Simulation summary

Experimentally, GaN (P63mc) has an ionisation energy of 7.5 eV (p-type; sum of electron affinity and band gap). A (11-20)-oriented surface of GaN (#166) (6.3 Å thick) was studied in PBEsol, where its ionization potential (IP) equals 4.30 eV.
Within PBE, a (11-20)-oriented surface of Al2AsSb (#160) (8.5 Å thick) is found to have an ionization potential (IP) of 5.06 eV.
Measurements on GeS (orthorhombic (GeS-type, Pnma)) find an ionisation energy of 5.7 eV (photoemission). Within HSE06@PBE, a 2D sheet of orthorhombic GeS (3-layer slab) is found to have an ionization potential (IP) of 5.28 eV.
The (010) surface of HfTiO4 (Pc) (4.7 Å film) was studied in PBEsol, where its ionization potential (IP) equals 7.82 eV.
Within PBE, a (001)-oriented surface of high-temperature clinoenstatite (MgSiO3) (#15) (9.9 Å thick) is found to have an ionization potential (IP) of 6.16 eV.
Within r²SCAN+D3(BJ), a film with its surfaces parallel to the (110) planes of AlAs (around 14 Å in thickness) is found to have an ionization potential (IP) of 5.64 eV.
The (100) surface of BaTa2O6 (Pbam) (6.1 Å film) was studied in HSE06@PBE, where its ionization potential (IP) equals 6.86 eV.
A (11-20)-oriented surface of Mg2Cl3Br (#187) (8.6 Å thick) was studied in LDA, where its ionization potential (IP) equals 6.73 eV.
Within PBEsol, a (110)-oriented surface of B3 AlP (5.8 Å thick) is found to have an ionization potential (IP) of 5.60 eV.
Within PBE+D3(BJ), a (11-20)-oriented surface of rhombohedral Al4C3 (8.3 Å thick) is found to have an ionization potential (IP) of 4.77 eV.
Within r2SCAN, a (010)-oriented surface of Ta2O5 (#65) (19.5 Å thick) is found to have an ionization potential (IP) of 5.87 eV.
A (010)-oriented surface of GeSiN2O (#9) (8.5 Å thick) was studied in PBE, where its ionization potential (IP) equals 6.56 eV.